First-principles data

Compound  Space group  Case  Method  Result  experimental value
Zr2As3Se  P4mm  -  DFT-r2SCAN  E_form -1.08 eV per atom  -
HfIn  P4/mmm  (100) face  DFT-r2SCAN  specific surface energy 1.54 J m⁻²  -
Zr2PtSi2  Immm  -  DFT-r2SCAN  V/N 16.9 A^3/atom  -
Ba3As2P  P-62m  -  DFT-HSE06  theoretical electronic band gap 1.01 eV  -
CaAg3In2  C2/m  -  DFT-r2SCAN  V/N 22.0 A^3/atom  -
Bi2AsS2  P-1  -  rev-vdW-DF2  theoretical electronic band gap 0.54 eV  -
Fe5Si2B  I4/mcm  (101) face  DFT-r2SCAN  E_ads(H) from r2SCAN -0.63 eV; E_ads(S) from r2SCAN -2.05 eV; r²SCAN adsorption energy difference ΔE_H* − ΔE_S* 1.42 eV  -
In3Te4  R-3m  orbitals: In Te  r²SCAN+rVV10  monolayer ionization potential 5.09 eV; vacuum level offset ΔE_vac between the two sides of an isolated layer 0.00 eV; theoretical bulk-to-monolayer band-gap widening 0.00 eV; net sheet magnetisation of a free-standing layer 0 μB per nm²; exfoliation energy per unit area 18.3 meV/Å²  -
Cu3AuGa  Pnma  -  DFT-r2SCAN  mean formation energy of a set of vacancies 0.55 eV  -
ordered Sc2Se0.5S2.5  C2/m  -  DD-RSH-CAM with spin-orbit coupling  theoretical electronic band gap 1.25 eV  -
MAX-phase V2GaN  -  (20-21) face  DFT-r2SCAN  specific surface energy 1.77 J m⁻²  -
LaOS  Cmce  -  DFT-r2SCAN  V/N 19.6 A^3/atom  volume 19.43 Å³/atom (diffraction)
MoTc2B  Cmcm  (011) face  DFT-r2SCAN  work function φ 4.74 eV  -
Hf3Sn2  P4/mbm  (211) face  DFT-r2SCAN  work function φ 4.13 eV  -
ordered Sc0.125Al0.875TiN2  P-1  (01-3) face  DFT-r2SCAN  work function φ 2.61 eV  -
Ba5O4  I4/m  neutral O vacancy  r²SCAN+rVV10  vacancy-induced Δμ_tot 0.00 Bohr magnetons  -
CuIn3Sb2Te2  Cm  -  r²SCAN+rVV10  V/N 32.4 A^3/atom  -
Mg2ScSbO6  R3  -  a fit to the RPA's screening (on r²SCAN's bands)  screening parameter μ 1.45 Å⁻¹  -
MgPd2Si  Pnma  -  DFT-r2SCAN  E_form -0.67 eV per atom  -
TaRhGa  P63/mmc  (10-13) face  DFT-r2SCAN  specific surface energy 2.03 J m⁻²  -
Ti4WIr3  Im-3m  (110) face  DFT-r2SCAN  specific surface energy 2.35 J m⁻²  -
MgHg2Te3  Cc  -  DFT-r2SCAN  D_calc 6.41 g/cm^3; formation energy ΔE_cp relative to the most competing phases 13 meV atom⁻¹; energy of cohesion 2.05 eV per atom  -
K2HgTe2  Ibam  -  r²SCAN+rVV10  V/N 37.6 A^3/atom  -
BiIn3S6  P21/m  (20-1) face  band alignment in G0W0 (on r²SCAN's bands)  G0W0 ionization potential of the most stable surface 6.57 eV; G0W0 electron affinity 4.12 eV  -